formula & symmetry & system & observed & functional & remark & result \\
\hline
MnCrHfO₇ (manganese chromium hafnium oxide) & No. 147 & - & - & r2SCAN & - & calculated minimum direct band gap 2.61 eV; calculated band gap in the presence of spin-orbit coupling 2.57 eV \\
KTa8C8 & I4/mmm & (001) surface & - & r2SCAN & - & E_surf 0.6 J/m2 \\
RbGe₄Nb₁₆Te₁₆ & No. 6 & - & - & r2SCAN+rVV10 & - & bulk elastic modulus 28 GPa \\
Ti₈Pt₈Ge₄Si₃Sb & No. 119 & - & - & r2SCAN & - & ρ_calc 9.60 g/cm³; energy above the convex hull of competing phases 32 meV per atom; crystal binding energy relative to isolated atoms 5.75 eV/atom; N(E_F) 0.51 per eV per atom \\
Cs₄Na₃CaSbTe₃ & No. 12 & (001)-oriented surface & - & band alignment in G0W0 (on r2SCAN's bands) & - & G0W0 ionization potential 3.06 eV; electron affinity χ at the G_0W_0 level 0.39 eV \\
Ta₂NiS₆ (tantalum nickel sulfide) & No. 36 & - & - & r2SCAN+rVV10 & - & magnetic moment per atom 0.0 Bohr magnetons per atom \\
NbNi6IrPt3ZnAl8 & Imm2 & (1110) surface & - & r2SCAN & on the NbNi3IrPtZnAl4 side of (1 1 10), C next to Nb, H to Ir & CH₄ dissociated-state energy with the fragments next to each other (r2SCAN meta-GGA) -0.36 eV \\
La₁₂AlGe₈Si₃ & No. 38 & - & - & r2SCAN & - & enthalpy of formation -0.9 eV/atom \\
MgNiIr₅CdB₂ & No. 136 & - & - & r2SCAN & the magnetic order is undecided & magnetic moment per atom 0.1 Bohr magnetons per atom \\
Li₉B₁₀C₁₀ & No. 166 & - & - & r2SCAN+D4 & - & enthalpy of formation -0.4 eV/atom \\
Hf₂Zr₂Pb₂C₃ (hafnium zirconium lead carbide) & No. 164 & (0001)-oriented surface & - & r2SCAN & - & E_surf 0.2 J/m2 \\
ZrIr₂Zn intermetallic & No. 12 & - & - & r2SCAN & - & mean atomic volume 16 Å³ per atom \\
Cu₂MgSiTe₄ & No. 82 & - & - & r2SCAN+rVV10 & - & calculated bandgap energy 0.8 eV \\
WZnAl₂ intermetallic & No. 139 & - & - & r2SCAN+rVV10 & - & shear modulus 122 GPa; E 295 GPa \\
Be6BPO4N4 & Pmn21 & - & - & r2SCAN+rVV10 & - & ρ_calc 3.19 g/cm³; energy above the convex hull of competing phases 28 meV per atom; crystal binding energy relative to isolated atoms 6.10 eV/atom \\
Ba2YO3F & P4/nmm & - & - & r2SCAN & - & ρ_calc 5.49 g/cm³; energy above the convex hull of competing phases 7 meV per atom; crystal binding energy relative to isolated atoms 5.98 eV/atom \\
KIr₃O₆ (potassium iridium oxide) & No. 176 & (0001)-oriented surface & - & r2SCAN & - & molecular H₂ adsorption energy (DFT, r2SCAN) -0.11 eV \\
Sc2HfTaN4 & P4/mmm & - & - & r2SCAN & - & bulk elastic modulus 268 GPa \\
Lu₂ZnGa₂O₇ (lutetium zinc gallium oxide) & No. 186 & (10-10)-oriented surface & - & r2SCAN & - & ionization potential (IP) 5.7 eV \\
PbLa2S4 & I-42d & - & - & r2SCAN & - & mean atomic volume 24 Å³ per atom \\
AgRh₂Te₄ (silver rhodium telluride) & No. 12 & - & - & r2SCAN+rVV10 & - & mean atomic volume 24 Å³ per atom \\
V₅N₆ (vanadium nitride) & No. 193 & - & - & r2SCAN & the magnetic order is undecided & largest atomic magnetic moment 0.50 μB; magnetic polarization J 0.12 T; spin polarization ratio at the Fermi energy (absolute value) 63 %; energy of the lowest non-ferromagnetic order relative to the ferromagnetic state 1 meV per magnetic atom \\
FeVSi₂O₆ & No. 33 & - & - & r2SCAN+U & - & magnetic moment per atom 0.0 Bohr magnetons per atom \\
NaWO₃F & No. 36 & - & - & r2SCAN & - & enthalpy of formation -2.6 eV/atom \\
TaBO₄ & No. 88 & (211)-oriented surface & - & r2SCAN & - & E_surf 0.7 J/m2 \\
Ag₂CdSnSe₂S₂ & No. 10 & - & - & r2SCAN+rVV10 & - & bulk elastic modulus 76 GPa \\
gunningite (ZnSO₄·H₂O) & - & - & volume = 9.83 Å³/atom (diffraction) & r2SCAN & - & mean atomic volume 10 Å³ per atom \\
Y₅Ir₄Ge₁₀ (yttrium iridium germanide) & No. 127 & (110)-oriented surface, alternative termination & - & r2SCAN & - & E_surf 1.4 J/m2 \\
Ti₅TaPd₈ intermetallic & No. 123 & - & - & r2SCAN & - & mean atomic volume 16 Å³ per atom \\
Mn₂Fe₃Sb₄ (manganese iron antimonide) & No. 84 & - & - & PBEsol & the magnetic order is undecided & magnetic moment per atom 1.0 Bohr magnetons per atom \\
ScTi₃Ru₆Si₂ (scandium titanium ruthenium silicide) & No. 71 & - & - & r2SCAN & - & mean atomic volume 14 Å³ per atom \\
Bi₂Mg₇Be₁₆Te₂₃ (bismuth magnesium beryllium telluride) & No. 1 & - & - & HSEsol & - & enthalpy of formation -0.5 eV/atom \\